Computed values

| Crystal | Symmetry | System | Method | Remark | Result | experimental value |
|---|---|---|---|---|---|---|
| Al3La3N2O6 | Cm, no. 8 | - | r2SCAN+D3(BJ) | - | effective mass of electrons 0.50 m_e | - |
| HfGe3O8 | Immm, no. 71 | in the unit cell of HfTi3O8 | MACE-MPA-0 (machine-learned potential) | - | lowest q = 0 optical phonon frequency ν_opt (minus sign if imaginary) 68.44 cm-1 | - |
| PtVTe4 | P2/m, no. 10 | pressure: 4 GPa | GGA-PBE | - | mean density of states in a window of roughly ±0.2 eV centred on EF 0.562 states/eV per atom; degree of spin polarisation around EF 45.74 %; highest spin magnetic moment among all atomic sites 1.833 μB | - |
| BaSnZr2O6 | Pmm2 | - | GGA-PBEsol | - | Hill shear modulus 64.62 GPa; Hill-averaged Young's modulus 167.1 GPa; Poisson's ratio (Hill) 0.292; vL (polycrystal) 6.002 km s⁻¹; speed of sound (shear waves, polycrystal) 3.250 km s⁻¹ | - |
| VSe | P63mc, no. 186 | - | GGA-PBEsol | - | computed Eg 0.0 eV | - |
| Na2TaNbO6 | Amm2 | - | SevenNet-0 (machine-learned potential) | without LO-TO splitting | highest phonon wavenumber at q = 0 (without LO–TO splitting) 867 cm-1 | - |
| Nb3YC3 | P-6m2, no. 187 | - | GGA-PBE | - | enthalpy of formation 0.1 eV atom⁻¹ | - |
| GaAlNAs | R3m | -0.5% uniaxial strain along [0001] | r²SCAN | - | mean density of states in a window of roughly ±0.2 eV centred on EF 0.119 states/eV per atom | - |
| MgSiN2 | P3m1, no. 156 | - | HSEsol | - | computed Eg 2.7 eV | MgSiN2 (wurtzite-type superstructure, orthorhombic, Pna21): band gap = 5.6 eV (powder, X-ray absorption and emission spectroscopy) |
| rock-salt TiC | - | pressure: 2.5 GPa | GGA-PBE | - | mean density of states in a window of roughly ±0.2 eV centred on EF 0.146 states/eV per atom | - |
| cubic CsPbBr3 | Pm-3m | -1.6% uniaxial strain along [111] | PBE0 | - | computed Eg 2.9 eV | - |
| TiO2 | Fd-3m, no. 227 | - | GGA-PBEsol | - | mean electronic dielectric constant ε∞ 3.228; orientationally averaged refractive index in the long-wavelength limit 1.797; extraordinary minus ordinary refractive index 0.000 | TiO2 (phase not stated): refractive index = 2.584 (single crystal); TiO2 (rutile, P42/mnm): electronic permittivity = 7.37 (weighted mean over directions), size of the birefringence = 0.287 (mean value) |
| Ni4CeSi | Cmmm, no. 65 | under biaxial strain of -1.5% in the (001) plane | GGA-PBE | - | strain energy Es 4.807 meV per atom; average in-plane normal stress (+ tensile, − compressive) -3.876 GPa | - |
| ZnSeO3 | Pbca, no. 61 | uniaxial strain ε = +1.5% along [100] | GGA-PBEsol | - | d_max from Se to its first coordination shell 1.755 angstrom; mean ε_trans -0.343 % | - |
| ordered W0.5Mo0.5Se2 | P-6m2, no. 187 | - | LDA | - | volume 19 Å³ per atom | - |
| ordered AlP0.5Sb0.5 | P3m1, no. 156 | uniaxial strain ε = -0.5% along [11-20] | r²SCAN | - | lowest q = 0 optical phonon frequency ν_opt (minus sign if imaginary) 76.05 cm-1 | - |
| Al2YTiO6 | P-3m1, no. 164 | sheared by +6.75% between the [1-100] and [0001] axes | WC | - | total magnetic moment per atom 0.1 μB per atom | - |
| stishovite (SiO2) | P42/mnm | - | GW (G0W0 from PBE) | - | computed Eg 7.8 eV | optical gap = 8.75 eV (single crystal, 290 K, optical absorption threshold) |
| NbVC2 | R-3m, no. 166 | - | r²SCAN | - | cell parameter a 3.068 angstrom; length of lattice vector c 14.90 angstrom; mass per unit volume 6.885 g cm⁻³; average nearest-neighbor distance ⟨dNN⟩ 2.143 angstrom | - |
| PTaO4 | Cmmm, no. 65 | uniaxial strain ε = +3% along [010] | PET-OMAD-S (machine-learned potential) | without LO-TO splitting | highest phonon wavenumber at q = 0 (without LO–TO splitting) 728 cm-1 | - |
| InSc2YN4 | P2/m, no. 10 | - | HSE | - | computed Eg 1.9 eV | - |
| Sn2Ag3Ni3 | Pmm2, no. 25 | under biaxial strain of +0.5% in the (010) plane | GGA-PBE | - | computed Eg 0.0 eV | - |
| Sn3P4 | P63/m, no. 176 | - | GGA-PBE | - | enthalpy of formation 0.2 eV atom⁻¹ | - |
| Zr2SrBaO6 | P4/mmm, no. 123 | under biaxial strain of +1% in the (001) plane | PET-MAD-S 1.6 (machine-learned potential) | - | volume 15 Å³ per atom | - |
| CdI2 | - | 2D sheet | HSE | - | computed Eg 3.5 eV | - |
| PtNa4O4 | I4/m, no. 87 | - | SevenNet-0 (machine-learned potential) | - | volume 14 Å³ per atom | - |
| ZnCaCl4 | - | 2D sheet | GGA-PBEsol | - | in-plane ⟨Y2D⟩ 30.08 N/m | - |
| Mg3Zn2O5 | R-3m | - | vdW-DF2 | - | effective mass of electrons 0.30 m_e | - |
| Ge4S2TeSe | Pm, no. 6 | - | r²SCAN | - | computed smallest direct gap 0.952 eV | - |
| WNbCN | Pmm2, no. 25 | sheared by +6.75% between the [010] and [001] axes | PW91 | - | computed Eg 0.0 eV | - |
| Sn3SrBa2O9 | P4/mmm, no. 123 | in the unit cell of Ba2SrTi3O9 | r²SCAN | doubtful | hole effective mass (harmonic mean over directions) 1.319 m_e | - |
| zinc-blende GaP | - | - | PET-MAD-S 1.6 (machine-learned potential) | - | Hill shear modulus 49.71 GPa; Hill-averaged Young's modulus 123.0 GPa; single-crystal elastic constant C11 123.2 GPa; single-crystal elastic constant C12 55.55 GPa; single-crystal elastic constant C44 64.34 GPa; Poisson's ratio (Hill) 0.237 | shear modulus = 55.3 GPa (isotropic average of measured elastic constants), Young's modulus = 140 GPa, C11 = 142 GPa (cubic, single crystal, 298 K), C12 = 62.53 GPa (zincblende, single crystal, 300 K, n-type, 1-8e16 cm-3), C44 = 70.47 GPa (zincblende, single crystal, 300 K, n-type, 1-8e16 cm-3), Poisson's ratio = 0.305 (298 K) |